Calculations on B2 TlCl with r²SCAN, of the electrons alone, at long wavelengths yield a birefringence of 0.000 and an index of refraction of 2.262. Measurements on it find a refractive index of 2.25 (at 600 nm).

Calculations on K2Al2As2O7 (space group R-3m) with hybrid DFT (HSE06) yield a computed VBM–CBM gap of 5.81 eV.

With DFT (r2SCAN), we obtain for zinc-blende BePo a r2SCAN electronic dielectric constant of 8.37.

With r²SCAN+D4, we obtain for BiSiTe3 (space group R-3) a V/N of 34.0 Å3/atom.

With DFT (r2SCAN), we obtain for Pt3CuAl8 (space group R-3m) (wavelength: 532, thickness: 10) a minimum plasma frequency over polarization directions of 6.93 eV, a median-to-maximum ratio of the plasma frequencies along the three principal axes of 1, a reflectance R at λ = 532 nm of 70 %, a plasmonic quality factor −ε_1/ε_2 at 532 nm of 1.54, a CIE L* of 89 and an a* (redness/greenness) of -1.

With r²SCAN+rVV10, we obtain for RbTl2Cr3O12 (space group C2/m) a maximum Brillouin figure of merit n⁷p²/(ρv) of 853 10⁻⁹ m² s/kg, a dn_avg/dP of 45.35 10⁻³ per GPa, a maximum stress-optic coefficient of 25.55 per TPa and a maximum acousto-optic figure of merit M_2 for longitudinal waves of 104.31 10⁻¹⁵ s³/kg.

Calculations on Na2TaNbS4 (space group P-6m2) with DFT (r2SCAN) yield a net magnetic moment μ of 0.00 μB per atom.

With r²SCAN+D4, we obtain for Te2I (space group Pbam) a formation energy per atom of 0.10 eV atom⁻¹.

Calculations on Sr2Y5As5 (space group I4/mmm) with r²SCAN+rVV10 yield a net magnetic moment μ of 0.05 μB per atom.

With DFT (r2SCAN), we obtain for CsIClF (space group R3m) a density of 3.96 g/cc, a formation energy with respect to competing phases of 45 meV/atom and an E_coh of 2.65 eV atom⁻¹.

With r²SCAN, for one domain at 0 K, we obtain for BiTiSbO6 (space group P312) an absolute c-axis piezoelectric strain coefficient d_33 of 0.0 pC/N.

Calculations on Sn2P2Se6 (space group R-3) with r²SCAN+rVV10 yield a V/N of 27.3 Å3/atom. In the lab, Sn2P2Se6 (P21/c) shows a volume of 25.25 Å³/atom (diffraction).